| Crystal | Symmetry | Functional | Volume [Å³/atom] | experiment |
|---|---|---|---|---|
| cubic Sc-Mg-Rh compound Sc₂MgRh | Fm3̄m | r2SCAN | 18.9 | - |
| C16H4F8S4 | P21/c | r²SCAN+rVV10 | 12.2 | - |
| monoclinic platinum boride Pt₂B | P2₁/c | r2SCAN | 13.0 | - |
| monoclinic barium plutonium sulfide Ba₅PuS₆ | C2/m | r²SCAN+rVV10 | 30.7 | - |
| monoclinic rubidium potassium osmium oxide Rb₃K₂OsO₆ | C2/m | r2SCAN | 17.7 | - |
| orthorhombic ordered CsK₀.₅Li₀.₅Se | Ibam | r²SCAN+rVV10 | 33.6 | - |
| triclinic C₁₆H₁₆NO₂Ru | P1̄ | r²SCAN+rVV10 | 9.3 | - |
| monoclinic Sr₂B₅O₉(OH) | P2₁/c | r2SCAN | 10.8 | volume 10.74 Å³/atom (293 K, diffraction) |
| C8H8O2S2 | P-1 | r²SCAN+rVV10 | 10.0 | volume 10.90 Å³/atom (293 K, diffraction) |
| monoclinic Y-Pd-Cu compound Y₂Pd₃Cu₂ | C2/m | r2SCAN | 17.9 | - |
| rhombohedral Zn-Ga-Al compound Zn₆GaAl₁₂ | R3̄ | r2SCAN | 15.6 | - |
| tetragonal Sr-La-Au compound Sr₂LaAu | P4mm | r2SCAN | 39.2 | - |
| monoclinic rubidium yttrium plutonium oxide Rb₂YPuO₄ | P2/m | r2SCAN | 17.8 | - |
| triclinic barium copper fluoride BaCuF₆ | P1̄ | r2SCAN | 13.4 | - |
| Y2Ni3ZnSi4 | P-4m2 | r2SCAN | 15.1 | - |
| monoclinic La₆GeSi₂Br₃ | C2/m | r²SCAN+rVV10 | 30.2 | - |
| tetragonal lanthanum tin germanide La₅SnGe₂ | I4/mcm | r2SCAN | 31.6 | - |
| monoclinic copper tin sulfide Cu₅Sn₂S₇ | Cc | r2SCAN | 19.5 | Cu5Sn2S7 (C2): volume 19.59 Å³/atom (293 K, diffraction) |
| Pd8AuP2 | C2/m | r2SCAN | 15.2 | - |
| orthorhombic Ti-V-Ru compound TiVRu | Cmcm | r2SCAN | 14.1 | - |
| rhombohedral potassium manganese scandium telluride K₄MnSc₃Te₈ | R3̄m | r²SCAN+rVV10 | 31.6 | - |
| monoclinic strontium gallium tin arsenide Sr₂GaSnAs | P2₁/m | r²SCAN+rVV10 | 31.2 | - |
| monoclinic La-Ni-Pt compound La₂NiPt | P2₁/m | r2SCAN | 24.1 | - |
| SrAg2GaAl | Imm2 | r2SCAN | 22.1 | - |
| monoclinic scandium platinum germanide Sc₂PtGe | P2₁/m | r2SCAN | 19.1 | - |
| Ba2CdSi2O7 | P-421m | r2SCAN | 16.2 | - |
| monoclinic calcium copper silicide Ca₃Cu₄Si₂ | C2/m | r2SCAN | 19.5 | - |
| monoclinic Ta-Mo compound TaMo | P2₁/m | r2SCAN | 16.7 | - |
| Pt5In | Cmmm | r2SCAN | 15.9 | - |
| orthorhombic Y-Zn compound YZn | Cmcm | r2SCAN | 23.4 | YZn (Pm-3m): volume 22.90 Å³/atom (diffraction) |
| monoclinic cesium neptunium plutonium selenide Cs₂NpPu₂Se₆ | C2/m | r²SCAN+rVV10 | 35.8 | - |
| trigonal Ba₃(SH)₄S | P3̄m1 | r²SCAN+rVV10 | 26.3 | - |